Calculations on HfZr2Se6 (P-3m1) with HSE06+D3 yield a net magnetic moment of 0.00 μB/atom. With HSE, we obtain for Li3Bi5(PO4)6 (P1) a net magnetic moment of 0.00 μB/atom. With r²SCAN, we obtain for L21 Ir<sub>2</sub>MnGa a net magnetic moment of 0.00 μB/atom. Calculations on tetragonal CeNiB<sub>4</sub> (I4/mmm) with r²SCAN yield a net magnetic moment of 0.00 μB/atom. With r²SCAN, we obtain for rhombohedral FeRh<sub>4</sub>Ge<sub>2</sub> (R-3m) a net magnetic moment of 0.62 μB/atom. With r2SCANh, we obtain for tetragonal KCu<sub>7</sub>In<sub>8</sub>S<sub>16</sub> (I-4) a net magnetic moment of 0.00 μB/atom. With HSE, we obtain for monoclinic ZnNiGe<sub>2</sub>O<sub>6</sub> (C2/c) a net magnetic moment of 0.00 μB/atom. With r²SCAN, we obtain for orthorhombic Zr<sub>5</sub>Bi (Cmmm) a net magnetic moment of 0.06 μB/atom. Calculations on rhombohedral NiSe (R-3m) with r2SCAN+rVV10 yield a net magnetic moment of 0.00 μB/atom. With HSE, we obtain for monoclinic Cs<sub>3</sub>FeO<sub>3</sub> (P2<sub>1</sub>/c) a net magnetic moment of 0.00 μB/atom. With r²SCAN, we obtain for monoclinic La<sub>6</sub>Rh<sub>3</sub>Pt (P2<sub>1</sub>/m) a net magnetic moment of 0.00 μB/atom. With HSE06+D3, we obtain for rhombohedral InAsSe<sub>3</sub> (R3m) a net magnetic moment of 0.00 μB/atom. Calculations on Nb3Cr3C (Fd-3m) with GGA-PBEsol yield a net magnetic moment of 0.00 μB/atom. With HSE, we obtain for Ba3Sc2O6 (I4/mmm) a net magnetic moment of 0.00 μB/atom. With r²SCAN, we obtain for awaruite (FeNi<sub>3</sub>) a net magnetic moment of 1.33 μB/atom. Measurements on it find a saturation moment per atom of 1.183 μB (magnetic induction). Calculations on orthorhombic BaCu<sub>2</sub>In<sub>5</sub> (Immm) with r²SCAN yield a net magnetic moment of 0.00 μB/atom. Calculations on As5Se8 (F-43m) with r²SCAN yield a net magnetic moment of 0.00 μB/atom. With r²SCAN, we obtain for orthorhombic Sc<sub>3</sub>NiSi<sub>3</sub> (Pnma) (remark: the magnetic order is undecided) a net magnetic moment of 0.04 μB/atom. With r²SCAN, we obtain for hexagonal UFeGa (P-62m) a net magnetic moment of 0.20 μB/atom. With HSEsol, we obtain for monoclinic In<sub>4</sub>Se<sub>3</sub>S<sub>2</sub> (P2<sub>1</sub>/m) a net magnetic moment of 0.00 μB/atom. Calculations on LuPb2 (I4/mmm) with r²SCAN yield a net magnetic moment of 0.00 μB/atom. With r²SCAN, we obtain for MgAl5O7N (R3m) a net magnetic moment of 0.00 μB/atom. With r²SCAN, we obtain for TaGa2 (Cmmm) a net magnetic moment of 0.00 μB/atom. Calculations on monoclinic LiSbO<sub>2</sub> (C2/c) with rev-vdW-DF2 yield a net magnetic moment of 0.00 μB/atom.